zinc chromate in Cmcm, no. 63 was studied in HSE06, where its calculated smallest direct gap equals 3.34 eV.

Si: silicon with 3 B added and 4 Si removed, in charge state −1, structure ead837 was studied in PBEsol, where its energy relative to the initial configuration equals -0.94 eV.

Within r²SCAN, the (0001) facet of Nb₅B₈O₂ in P3̄m1, no. 164 is found to have a surface energy γ of 0.04 J/m^2.

Within r2SCAN+rVV10, TiRh in P4/mmm is found to have a D_calc of 8.58 g/cm^3, a signed distance to the hull of all other phases (positive above) of 21 meV/atom, a cohesive energy (E_coh) of 6.15 eV/atom and a density of states at the Fermi energy of 1.21 per eV per atom. As measured, TiRh (phase not stated) has a density of 8.31 g/cm³.

Within PBEsol, GaN: GaN with 1 F, 1 N and 1 Si added, and 1 Ga removed, structure f3fe74 is found to have an energy relative to the initial configuration of -1.23 eV.

Within r²SCAN, Cd4OF6 in P-43m is found to have a formation energy from the elements of -2.12 eV/atom.

Y3BiO4I4 in Pmm2 was studied in GGA-PBEsol, where its formation energy from the elements equals -2.35 eV/atom.

Within r²SCAN, ZrCuSi2 in P4/nmm is found to have a D_calc of 5.66 g/cm^3, a signed distance to the hull of all other phases (positive above) of 23 meV/atom, a cohesive energy (E_coh) of 5.27 eV/atom and a density of states at the Fermi energy of 0.36 per eV per atom.

BaIr₃B₂ in P6/mmm, no. 191 was studied in r²SCAN, where its signed distance to the hull of all other phases (positive above) equals 68 meV/atom and its density of states at the Fermi energy equals 0.18 per eV per atom.

Within HSE06, Na₂ZrTeO₆ in P2₁/c, no. 14 is found to have a calculated smallest direct gap of 4.61 eV.

Li₅Pt₂ in Cmmm, no. 65 was studied in GGA-PBE, where its D_calc equals 7.04 g/cm^3, its signed distance to the hull of all other phases (positive above) equals 34 meV/atom, its cohesive energy (E_coh) equals 3.18 eV/atom and its density of states at the Fermi energy equals 0.29 per eV per atom.

SrSnAs₂ in R3̄m, no. 166 was studied in r2SCAN+rVV10, where its magnetic moment equals 0.00 μB per atom.

The (0001) facet of Ti₃As₄Se₂S₄ in P3̄m1, no. 164 was studied in r²SCAN, where its vacuum work function equals 5.60 eV.

Within r2SCAN+rVV10, MgI2 in P42/nmc is found to have a D_calc of 3.85 g/cm^3, a signed distance to the hull of all other phases (positive above) of 67 meV/atom and a cohesive energy (E_coh) of 2.71 eV/atom. Experimentally, MgI2 (P-3m1) has a cohesive energy of 180 kcal/mol, or 2.602 eV per atom. Experimentally, MgI2 (hexagonal, P-3m1) has a density of 4.43 g/cm³.

Within vdW-DF-cx, BeGeCl₄ in P2₁/m, no. 11 is found to have a calculated offset of the lowest direct gap above the band gap Eg in a free-standing single layer of 0.12 eV, a single-layer E_vac − E_VBM (E_vac − EF for a metal) of 6.80 eV, a vacuum-level shift from one side of a freestanding layer to the other of 0.00 eV, a calculated band gap increase from bulk to freestanding monolayer of -0.13 eV and an isolated-layer net areal moment density m/A of 0 μB per nm².

YMgCu₄ in F4̄3m, no. 216 was studied in r²SCAN, where its formation energy from the elements equals -0.22 eV/atom.

LaThIr₂ in Pmmn, no. 59 was studied in GGA-PBE, where its cell volume per atom equals 23.9 Å³ per atom.

Within r2SCAN+rVV10, RbPbI3 in Pnma is found to have a cell volume per atom of 42.3 Å³ per atom.

Within r2SCAN+rVV10, rock-salt zirconium carbide is found to have a D_calc of 6.59 g/cm^3, a signed distance to the hull of all other phases (positive above) of -70 meV/atom, a cohesive energy (E_coh) of 7.88 eV/atom and a density of states at the Fermi energy of 0.13 per eV per atom. In experiments on ZrC (Fm-3m), the density is 6.73 g/cm³ (cubic, 293 K) and the cohesive energy is 7.86 eV per atom (NaCl-type).

Within the study of doping limits (r2SCAN, against HSE06's band edges), CuGaCl₄ in P4̄2c, no. 112 is found to have an EC − EF at the n-type doping limit of 2.15 eV and a p-type doping limit above the VBM of -0.11 eV.

Within r2SCAN, GaAs, doped with 10^20.7 cm⁻³ Zn, grown at 1000 °C with anion share 0.7 and 10^−1 bar of hydrogen, annealed at 475 °C is found to have a log₁₀ of the valence-band hole concentration in cm⁻³ of 20.70 and a decimal logarithm of the solubility in atoms per cubic centimetre of 20.83.

The (321) facet of Mo₅SiSb₂ in I4/mcm, no. 140 was studied in r²SCAN, where its surface energy γ equals 1.06 J/m^2.

Within HSE06, AlH3 in R-3c is found to have a calculated smallest direct gap of 3.59 eV. Measurements on AlH3 (R-3c) find an optical gap of 3.72 eV (powder, UV-vis diffuse reflectance absorption edge).

Ba₂Ce₄Rh₁₁ in P3̄m1, no. 164 was studied in GGA-PBE, where its cell volume per atom equals 20.3 Å³ per atom.

Within r²SCAN, rutile platinum dioxide is found to have a calculated energy gap of 0.00 eV. Experiment gives PtO2 (P-3m1) a band gap of 1.3 eV (film, optical).

AcRuGe in P4/nmm was studied in r²SCAN, where its formation energy from the elements equals -0.66 eV/atom.

dolomite-type barium titanium borate was studied in HSE06, where its calculated energy gap equals 4.24 eV.

Gd₂Be₂O₅ in C2/c, no. 15 was studied in r²SCAN, where its largest site-resolved magnetic moment equals 6.85 μ_B, its saturation magnetization equals 0.00 T and its energetic preference for ferromagnetism over the lowest-lying alternative ordering equals -3 meV per magnetic atom.

ZnSe–ZnS alloy (25% ZnS) doped with Li to 10^15.3 cm⁻³, grown at 1000 °C, anion share 0.83 and a hydrogen partial pressure of 10^−1 bar, with a post-growth anneal at 500 °C was studied in r2SCAN (remark: hydrogen from H2 or its compound with the anion, whichever gives it the lower chemical potential; in holes, at the solubility limit), where its log10 of the doping limit in cm⁻³ equals 19.69.

KLaS2 in R-3m was studied in r²SCAN, where its cell volume per atom equals 29.1 Å³ per atom. In experiments on it, the volume is 28.79 Å³/atom (300 K, diffraction).

Mg2CuIn2 in I4/mmm was studied in r²SCAN, where its calculated energy gap equals 0.00 eV.

Within GGA-PBE, ThNi5 in P6/mmm is found to have a cell volume per atom of 14.1 Å³ per atom. Experiment gives it a volume of 14.02 Å³/atom (diffraction).